DFT results

formula & symmetry & system & measured & method & remark & result \\
\hline
HfGe3O8 & Cmmm & -1.2% biaxial strain in the (001) plane & - & r²SCAN & - & strain energy per atom 4.106 meV/atom; average in-plane stress (tensile positive) -5.127 GPa \\
LiInHf2O6 & R3 & +2% uniaxial strain along [0001] & - & WC & - & strain energy per atom 2.295 meV/atom; tension-positive uniaxial stress 2.986 GPa \\
SnSi₃O₈ & #12 & -2% (010) biaxial strain & - & rigid-ion Morse (force field) & - & mean atomic volume 9 Å³/atom \\
Ga₃AlO₆ & #146 & - & - & PBE & - & electron effective mass m* 0.26 m_0 \\
TaNb₃C₂N₂ & #166 & (0001)-plane biaxial strain: +1.6%, cell clamped out of plane & - & MACE-MPA-0 (machine-learned potential) & - & strain energy per atom 12.71 meV/atom; average in-plane stress (tensile positive) 10.94 GPa \\
WMo3Ru4 & P-6m2 & - & - & PBE & - & E_form 0.1 eV atom⁻¹ \\
LuScO₃ & #156 & - & - & PBE & doubtful: the cell is unstable against strain in DFT & stiffness matrix element C11 265.8 GPa; stiffness matrix element C12 153.7 GPa; stiffness matrix element C13 104.8 GPa; stiffness matrix element C33 178.8 GPa; stiffness matrix element C44 79.32 GPa \\
monoclinic Lu2O3 & C2/m & - & - & PW91 & - & relative energy E_rel (reference: Ia3̄ structure) 43.11 meV/atom \\
CdVN₂ & #166 & constrained to the MnVN₂ lattice & - & PBE & - & net magnetic moment μ 0.2 Bohr magnetons per atom \\
Sn₂SSe₃ & #156 & -0.75% (0001) biaxial strain & - & PBE+D3(BJ) & - & strain energy per atom 1.131 meV/atom; average in-plane stress (tensile positive) -0.954 GPa \\
GeSc₂SeTe₃ & #44 & [010] axis strained uniaxially by +3% & - & LDA & - & unit cell dimension a 5.638 Å; b-axis length 5.907 Å; cell parameter along the c axis 11.06 Å; density 5.631 g/cm^3; mean NN distance 2.729 Å; distance from germanium to the closest atom in its first coordination shell 2.593 Å \\
In₄Sb₃As & #156 & - & - & PBE+D3 & - & N(E) within ~0.2 eV of EF 0.037 states/eV per atom \\
WMo₂VS₈ & #44 & -3.6% (010) biaxial strain & - & LDA & - & mean atomic volume 16 Å³/atom \\
rutile RuO₂ & - & P = 9 GPa & - & PET-OMat-S (machine-learned potential) & - & frequency of the lowest Γ-point optical mode (negative values denote imaginary frequencies) 196.7 cm-1 \\
hcp Ca & - & unrelaxed symmetry: Cmcm & - & PET-OMat-S (machine-learned potential) & - & total energy with respect to the face-centered cubic phase 9.20 meV/atom \\
Y2Al2BN5 & R3m & - & - & vdW-DF-cx & - & electron effective mass m* 0.22 m_0 \\
MgHgO10 & C2/m & - & - & PBE & - & E_form 0.3 eV atom⁻¹ \\
IrBi₂ & #14 & - & - & revPBE & - & mean atomic volume 26 Å³/atom \\
L12 Ni₃Pt & #221 & - & - & vdW-DF-cx & - & N(E) within ~0.2 eV of EF 1.643 states/eV per atom; mean Fermi speed 2.552 10⁵ m/s; spin polarisation near the Fermi level -60.72 %; maximum spin magnetic moment on a single atom 0.655 μ_B \\
GaAlNAs & #25 & [100] axis strained uniaxially by +0.75% & - & LDA & - & mean Fermi speed 3.971 10⁵ m/s; strain energy per atom 0.271 meV/atom; tension-positive uniaxial stress 0.527 GPa \\
C54 TiSi₂ & - & +2.4% (001) biaxial strain & TiSi2 (Fddd): a = 4.8, b = 8.27, c = 8.55 Å (quoted from Rosenkranz and Frommeyer, on the paper's own axes); unstrained TiSi2 (Fddd): density 4.043 g/cm³ & PBE & - & unit cell dimension a 4.919 Å; b-axis length 8.463 Å; cell parameter along the c axis 8.505 Å; density 3.904 g/cm^3; mean NN distance 2.550 Å; distance from titanium to the closest atom in its first coordination shell 2.562 Å \\
WMoO₆ & #38 & - & - & GW (G₀W₀@PBE) & - & computed energy band gap 2.8 eV \\
NiSn & #62 & - & - & PBEsol & - & density 9.079 g/cm^3; mean NN distance 2.519 Å; unit cell dimension a 5.797 Å; b-axis length 3.836 Å; cell parameter along the c axis 5.836 Å; average Sn-site bond length (8 nearest neighbors) 2.740 Å \\
Mn₄GaAlP₄ & #12 & - & - & PBE & - & average P-site bond length (2 nearest neighbors) 2.316 Å \\